First-principles data

Pb₄Al₆O₁₂Te (#217) | DFT-HSE06 | volume 18.1 Å³/atom
ScAg₂GaS₄ (#5), ordered I-4 structure | PET-MAD-S 1.6 (machine-learned potential) | volume 22.9 Å³/atom
CoGeO3 (Cmcm) | CHGNet 0.3.0 (machine-learned potential) (remark: not the ground state) | volume 9.8 Å³/atom; vs measured: CoGeO3 (C2/c): volume 11.11 Å³/atom (diffraction)
Y2Au3Si (Pmm2), +1.5% biaxial strain in the (100) plane | DFT-r2SCAN | volume 21.3 Å³/atom
Rb₂PdH₆ (#225), +0.5% isotropic strain within the (001) plane | DFT-PBEsol | volume 16.9 Å³/atom
Y8C2BiPb3 (Amm2) | r²SCAN+SOC | volume 26.5 Å³/atom
Ni₄IrCu₂ (#12) | PET-OMat-S (machine-learned potential) | volume 11.7 Å³/atom
Al3SbO7 (R3m) | PBEsol+D3(BJ) | volume 11.1 Å³/atom
Mg₂BeCd₃Se₆ (#156) | DFT-r2SCAN | volume 26.1 Å³/atom
La4RuZn3 (Pmm2) | SevenNet-l3i5 (machine-learned potential) | volume 26.7 Å³/atom
C₆H₉N₃S₂ (#4) | r²SCAN+D3(BJ) | volume 11.6 Å³/atom
ZrPtNi₃Pd (#9) | DFT-PBEsol | volume 13.4 Å³/atom